| compound | space group | system | theory | remark | result | expt. |
|---|---|---|---|---|---|---|
| rhombohedral Ge6C | R3m | neutral C self-interstitial, 42-atom cell | HSE12s | - | density of states within about 0.4 eV of the Fermi energy 0.046 states/eV per atom | - |
| tetragonal potassium tantalate | P4mm | - | WC | - | atomic volume 13 Å3/atom | KTaO3 (Pm-3m): volume = 12.69 Å³/atom (298 K, diffraction) |
| (111) cubic Sn2NiLa6 surface | Fm-3m | 5.9 Å film | DFT (PBEsol) | - | specific surface energy 0.7 J m-2 | - |
| BaHgSe2 | Pmc21 | - | HSE06 hybrid DFT | - | calculated maximum bandgap in the neighbourhood of the Fermi energy 1.592 eV; calculated HOMO-LUMO energy gap ΔE_HL 1.592 eV | band gap = 1.56 eV (optical diffuse reflectance spectroscopy) |
| monoclinic IrTi2Si2 | C2/m | Ru-for-Ir substitution, 1 in 6 | PET-OMat-S (machine-learned potential) | - | substitution energy E_sub 0.5 eV | - |
| tetragonal yttrium tetraboride | P4/mbm | - | r2SCAN meta-GGA | - | density of states within about 0.4 eV of the Fermi energy 0.111 states/eV per atom | - |
| (010) monoclinic AuScBaTe3 surface | P2_1/m | 13.0 Å film | DFT-LDA | - | ionization energy 4.8 eV | - |
| CaFeOSe | Pnma | - | HSE06 hybrid DFT | - | calculated maximum bandgap in the neighbourhood of the Fermi energy 3.068 eV; calculated HOMO-LUMO energy gap ΔE_HL 3.068 eV; maximum local spin moment 3.295 μ_B | optical gap = 1.83 eV (taking the gap as indirect, at room temperature, by optical absorption, on a single crystal); CaFeOSe (Cmc21): ordered moment = 3.52 μB (for Fe, 5 K, powder neutron diffraction) |
| monoclinic Zn3Pd | C2/m | neutral vacant Zn site (site 3 of 3), 32-atom cell, Pd-rich | r2SCAN meta-GGA | doubtful | defect formation energy 0.3 eV | - |
| orthorhombic VMo3Te8 | Imm2 | neutral Mo-on-Te antisite (site 3 of 4), 24-atom cell | r²SCAN+rVV10 | - | density of states within about 0.4 eV of the Fermi energy 0.388 states/eV per atom; spin polarization near E_F -3.16 %; cell spin magnetic moment 2.419 μ_B; maximum local spin moment 1.406 μ_B | - |
| hexagonal InPd2La3Mg3 | P-62m | - | MS-B86bl | - | calculated bandgap 0.0 eV | - |
| monoclinic CrSrF5 | C2/c | - | r²SCAN+rVV10 | - | maximum local spin moment 2.515 μ_B | - |
| orthorhombic Ag2GeSbS4 | Pmn2_1 | Se-for-S substitution (site 2 of 3), 1 in 16 | SOGGA | doubtful: it includes the strain energy of another functional's geometry | substitution energy E_sub 0.0 eV | - |
| hexagonal Mg7Sb | P-6m2 | neutral vacant Mg site (site 3 of 3), 48-atom cell, Mg-rich | r²SCAN+D3(BJ) | doubtful: it includes the strain energy of another functional's geometry | defect formation energy 0.7 eV | - |
| rhombohedral CrFrSe2 | R-3m | - | r²SCAN+SOC | - | maximum local spin moment 3.248 μ_B; maximum absolute local orbital moment 0.003 μ_B | - |
| (101) tetragonal InRu4Sc5 surface | P4/mmm | 6.3 Å film | HSE06 hybrid DFT | - | calculated bandgap 0.0 eV | - |
| monoclinic CaPS3 | C2/m | - | MS-B86bl | doubtful | hole effective mass (harmonic mean over directions) 1.378 mₑ | - |
| orthorhombic nickel monoboride | Cmcm | As-for-Ni substitution, 1 in 12 | HSE06 hybrid DFT | - | density of states within about 0.4 eV of the Fermi energy 0.274 states/eV per atom | - |
| monoclinic Pb3S2Se | Cm | neutral vacant Pb site (site 4 of 6), 36-atom cell, from the pure elements | r2SCAN meta-GGA | - | defect formation energy 2.1 eV | - |
| AlPdMg4 | - | (100)-cut slab, about 10 Å thick, with Ag for the outermost Mg | MS-B86bl | - | work function φ 4.2 eV | - |
| rhombohedral TaTlF6 | R-3m | neutral Ta self-interstitial, 24-atom cell | GW (G₀W₀@r²SCAN) | - | calculated maximum bandgap in the neighbourhood of the Fermi energy 2.796 eV; calculated HOMO-LUMO energy gap ΔE_HL 2.427 eV | - |
| (10-10) hexagonal SnPtCa surface | P-62m | 6.4 Å film | SG4 | - | work function φ 2.6 eV | - |
| cubic VCoSr2O6 | Fm-3m | - | DFT (PBEsol) | - | modulus of rigidity (Hill average) 105.3 GPa; polycrystalline Young's modulus (Hill) 267.4 GPa; c11 309.3 GPa; c12 135.9 GPa; c44 119.9 GPa; Poisson's ratio (Hill) 0.270 | - |
| (100) tetragonal CoSc2Si2 surface | P4/mbm | 6.1 Å film | HSE06 hybrid DFT | - | calculated bandgap 0.0 eV | - |